Calculated properties

PET-OMat-S (machine-learned potential) predicts that Cd2HgSe4Zn (Cm) (-1.6% biaxial strain in the (001) plane) (remark: without LO-TO splitting) has a highest phonon wavenumber at q = 0 (without LO–TO splitting) of 199 1/cm. PET-OMat-S (machine-learned potential) predicts that AgCuMnSe4Sn (I-4) (remark: without LO-TO splitting) has a highest phonon wavenumber at q = 0 (without LO–TO splitting) of 211 1/cm. HSE06 gives Ti3Cu2 (I4/mmm) (remark: without LO-TO splitting) a highest phonon wavenumber at q = 0 (without LO–TO splitting) of 288 1/cm. PBEsol gives C2GeSi2Sn (P3m1) (remark: without LO-TO splitting) a highest phonon wavenumber at q = 0 (without LO–TO splitting) of 754 1/cm. HSE06 predicts that AuIrV6 (Pm-3) (remark: without LO-TO splitting) has a highest phonon wavenumber at q = 0 (without LO–TO splitting) of 294 1/cm. SG4 predicts that GeO4Ti (I-4m2) (-1.2% biaxial strain in the (110) plane) (remark: without LO-TO splitting) has a highest phonon wavenumber at q = 0 (without LO–TO splitting) of 749 1/cm. PET-OMat-S (machine-learned potential) gives BeHg3S2Te2 (R3m) (remark: without LO-TO splitting) a highest phonon wavenumber at q = 0 (without LO–TO splitting) of 564 1/cm. SevenNet-0 (machine-learned potential) predicts that Mg2Pd2Y (I4/mmm) (remark: without LO-TO splitting) has a highest phonon wavenumber at q = 0 (without LO–TO splitting) of 301 1/cm. rVV10 gives CClN (Pmmn) (at 3 GPa) (remark: without LO-TO splitting) a highest phonon wavenumber at q = 0 (without LO–TO splitting) of 2228 1/cm. In experiments on CClN (Pmmn) at ambient pressure, the highest zone-centre phonon is 2210 cm⁻¹ (polycrystal, 78 K, Raman). PET-OMAD-S (machine-learned potential) gives B2 ruthenium aluminide (Pm-3m) (remark: without LO-TO splitting) a highest phonon wavenumber at q = 0 (without LO–TO splitting) of 317 1/cm. PBEsol gives Nb2O5 (C2/m) (remark: without LO-TO splitting) a highest phonon wavenumber at q = 0 (without LO–TO splitting) of 950 1/cm. When Nb2O5 (C2/m) is measured, the highest zone-centre phonon is 995 cm⁻¹ (N, 298 K). LDA predicts that CdZn4Te4S (I-4) (remark: without LO-TO splitting) has a highest phonon wavenumber at q = 0 (without LO–TO splitting) of 298 1/cm. PET-OMat-S (machine-learned potential) predicts that GaLaSe2 (Pmn2_1) (remark: without LO-TO splitting) has a highest phonon wavenumber at q = 0 (without LO–TO splitting) of 214 1/cm. PET-OMat-S (machine-learned potential) gives Ag3Ga (Pm-3m) (+0.8% biaxial strain in the (111) plane) (remark: without LO-TO splitting) a highest phonon wavenumber at q = 0 (without LO–TO splitting) of 148 1/cm. PBEsol predicts that Ni2RuW (P4/mmm) (remark: without LO-TO splitting) has a highest phonon wavenumber at q = 0 (without LO–TO splitting) of 258 1/cm. PET-MAD-S 1.6 (machine-learned potential) gives Ge5S3Se2 (R-3m) (remark: without LO-TO splitting) a highest phonon wavenumber at q = 0 (without LO–TO splitting) of 254 1/cm. HISS predicts that Ta4Mo (R-3m) (remark: without LO-TO splitting) has a highest phonon wavenumber at q = 0 (without LO–TO splitting) of 236 1/cm. PET-OMat-S (machine-learned potential) gives BCaIr2P (I4mm) (remark: without LO-TO splitting) a highest phonon wavenumber at q = 0 (without LO–TO splitting) of 472 1/cm. PBEsol predicts that AlB3GaN5 (R3m) (at 10 GPa) (remark: without LO-TO splitting) has a highest phonon wavenumber at q = 0 (without LO–TO splitting) of 1251 1/cm. LDA gives Ga2SSeTe (Cc) (remark: without LO-TO splitting) a highest phonon wavenumber at q = 0 (without LO–TO splitting) of 366 1/cm. PET-OMAD-S (machine-learned potential) gives Al3GaNb4Zr4 (Amm2) (remark: without LO-TO splitting) a highest phonon wavenumber at q = 0 (without LO–TO splitting) of 335 1/cm. HSE06 predicts that Bi2BrInO4 (P4/mmm) (remark: without LO-TO splitting) has a highest phonon wavenumber at q = 0 (without LO–TO splitting) of 566 1/cm. PET-OMat-S (machine-learned potential) predicts that Sn4Ge7Si (P3m1) (remark: without LO-TO splitting) has a highest phonon wavenumber at q = 0 (without LO–TO splitting) of 345 1/cm. HSE06 gives AlNbRu2 (Fm-3m) (+1% biaxial strain in the (001) plane) (remark: without LO-TO splitting) a highest phonon wavenumber at q = 0 (without LO–TO splitting) of 312 1/cm. PET-OMat-S (machine-learned potential) gives TiV2MoO6 (R3) (-1.2% biaxial strain in the (11-20) plane) (remark: without LO-TO splitting) a highest phonon wavenumber at q = 0 (without LO–TO splitting) of 632 1/cm. r²SCAN+D3(BJ) predicts that Al2MgSe4 (I-42m) (remark: without LO-TO splitting) has a highest phonon wavenumber at q = 0 (without LO–TO splitting) of 424 1/cm. PBEsol predicts that In4NSb3 (P3m1) (remark: without LO-TO splitting) has a highest phonon wavenumber at q = 0 (without LO–TO splitting) of 492 1/cm. PBEsol predicts that CGe3Si2 (I-4m2) (remark: without LO-TO splitting) has a highest phonon wavenumber at q = 0 (without LO–TO splitting) of 537 1/cm. r²SCAN predicts that CdS3Te3Zn5 (P3m1) (remark: without LO-TO splitting) has a highest phonon wavenumber at q = 0 (without LO–TO splitting) of 326 1/cm. PBEsol predicts that GeIr (P6_3/mmc) (remark: without LO-TO splitting) has a highest phonon wavenumber at q = 0 (without LO–TO splitting) of 218 1/cm. HSE06 predicts that B11 AgTi (+3.6% shear strain between [100] and [001]) (remark: without LO-TO splitting) has a highest phonon wavenumber at q = 0 (without LO–TO splitting) of 319 1/cm. r²SCAN gives Mg5S3SeTe (Imm2) (at 0.5 GPa) (remark: without LO-TO splitting) a highest phonon wavenumber at q = 0 (without LO–TO splitting) of 385 1/cm.